DFT results

crystal  space group  method  calculated band gap with spin-orbit coupling [eV]  expt.
Hf2AsPS2  Imm2  HSE06 hybrid DFT  0.00  -
intermetallic Sc3Zn2Sn  Cmmm  r2SCAN meta-GGA  0.00  -
Bi3TeS2  P-3m1  HSE06 hybrid DFT  0.11  -
SrIrSb  C2/m  r2SCAN+rVV10  0.00  -
intermetallic FeAu5  P-62m  r2SCAN meta-GGA  0.00  -
intermetallic La4PtSn  P2_1/m  r2SCAN meta-GGA  0.00  -
intermetallic Ba2SrBi2  P4/mbm  HSE06 hybrid DFT  0.00  -
Au4SiSb  P-1  HSE06 hybrid DFT  0.00  -
potassium lithium osmium oxide K3LiOs2O9  P6_3/mmc  r2SCAN meta-GGA  0.00  -
Ba2SrPt7B2  R-3m  r2SCAN meta-GGA  0.00  -
calcium lanthanum telluride CaLa6Te8  Fm-3m  r2SCAN+rVV10  0.00  -
bismuth scandium sulfide BiScS2  P2/c  r2SCAN+rVV10  0.00  -
Ce3SbSe2  P-3m1  r2SCAN+rVV10  0.00  -
intermetallic Ta2Nb3W  Cmmm  r2SCAN meta-GGA  0.00  -
intermetallic SrLaAuSn  F-43m  HSE06 hybrid DFT  0.00  -
titanium antimonide Ti3Sb  I4/mcm  r2SCAN meta-GGA  0.00  Ti3Sb (Pm-3n): band gap 0 eV (a metal, no gap)